Formula	Space group	Case	Functional	Remark	Result	measured
W2Mo2S5Se3	-	two-dimensional (2D) nanosheet	r²SCAN	-	me* 0.40 m_e	-
trigonal La5LuO9	P3m1	-	MACE-MPA-0+D3(BJ) (machine-learned potential)	-	mean atomic volume 15.5 Å³/atom	-
tetragonal CeRu2Si2	I4/mmm	-1% [100] uniaxial strain	PBEsol	-	highest spin magnetic moment among all atomic sites 0.199 Bohr magnetons; strain energy 0.837 meV per atom; uniaxial stress (+ tensile, − compressive) -1.502 GPa	-
PbZrO3	Amm2	+1% biaxial strain in the (010) plane, other dimensions held	LDA	-	strain energy 2.717 meV per atom; mean in-plane normal stress in the tension-positive convention 3.023 GPa	-
tetragonal SnGeO4	I-4m2	+2.4% [001] uniaxial strain, lateral dimensions fixed	PBE	-	lowest ω_opt(Γ) (< 0 if imaginary) 125.8 cm⁻¹	-
monoclinic KLiTaNbO6	C2	fixed LiAgTaNbO6 cell	optB88-vdW	doubtful	me* 3.59 m_e	-
orthorhombic Ni3Pd	Cmmm	-	PBE	-	unit cell dimension a 2.657 Å; lattice parameter b 4.360 Å; unit-cell parameter c 8.529 Å; mass per unit volume 9.496 g/cm3; mean distance to the closest neighbouring atom 2.448 Å; shortest Ni–neighbor distance in the first coordination shell 2.413 Å	-
cubic Rb2AgInF6	Fm-3m	-	PBEsol	-	me* 0.45 m_e	-
tetragonal perovskite BaTiO3	-	-1% [100] uniaxial strain	optB86b-vdW	-	me* 0.63 m_e	unstrained BaTiO3 (P4mm): electron mass 6.5 m_e
cubic Pd	Fm-3m	-	SevenNet-0 (machine-learned potential)	-	mean atomic volume 15.5 Å³/atom	volume 14.71 Å³/atom (diffraction)
orthorhombic Sr4HfCr3O12	Cmmm	-	PBE+U	-	mean atomic volume 12.3 Å³/atom	-
orthorhombic ScInGaN3	Imm2	-1.2% (001) biaxial strain	PBEsol	-	longest Ga bond length in the first coordination shell 1.983 Å; perpendicular strain ε⊥ along the (001) normal 1.546 %	-
cristobalite-like BPO4	-	+0.8% (001) biaxial strain	PBEsol	-	unit cell dimension a 4.420 Å; unit-cell parameter c 6.645 Å; mass per unit volume 2.706 g/cm3; mean distance to the closest neighbouring atom 1.478 Å; shortest B–neighbor distance in the first coordination shell 1.466 Å; longest B bond length in the first coordination shell 1.466 Å	BPO4 (tetragonal, I-4): density 2.807 g/cm³ (X-ray density, hydrothermally grown); unstrained BPO4 (tetragonal, I-4): a = 4.342, c = 6.645 Å
monoclinic Na2H2OTe	Pm	-	r²SCAN	-	calculated direct gap Eg,dir 2.015 eV	-
Ca2BiTaO6	P4/mmm	-	SevenNet-0 (machine-learned potential)	-	E_form -2.19 eV/atom	-
WMoSe4	-	two-dimensional (2D) nanosheet, uniaxial strain of +1.6% parallel to the shortest primitive vector	PBEsol	-	IP 5.28 eV	-
monoclinic InGa3Se4	Cm	+2.25% [100] uniaxial strain	HSE06@PBE	-	calculated direct gap Eg,dir 1.406 eV	-
tetragonal Na2MnZnSb2	P-4m2	-	SevenNet-0 (machine-learned potential)	-	K0 24 GPa	-
tetragonal BaCaHf2O6	P4/mmm	-	MACE-MPA-0 (machine-learned potential)	-	VRH shear modulus G 86.72 GPa; aggregate Young's modulus Y (VRH) 221.2 GPa; C11 319.4 GPa; C12 92.03 GPa; C13 83.23 GPa; C33 320.4 GPa	-
trigonal CdZn5Se3Te3	P3m1	-	Stillinger-Weber (force field)	-	VRH shear modulus G 27.98 GPa; aggregate Young's modulus Y (VRH) 73.75 GPa; C11 113.3 GPa; C12 53.95 GPa; C13 43.07 GPa; C33 103.2 GPa	-
InGaO2	-	sheet	PBE0@PBE	-	calculated direct gap Eg,dir 3.347 eV	-
InGaS2	-	two-dimensional (2D) nanosheet	PBE	-	average in-plane Young's modulus Y2D 62.41 N/m	-
rhombohedral CdNiS2	R3m	-	PBE	-	calculated energy band gap 0.00 eV	-
Ga2Te2ClI	-	sheet, +1.5% biaxial strain in its plane	PBEsol	-	calculated energy band gap 1.67 eV	-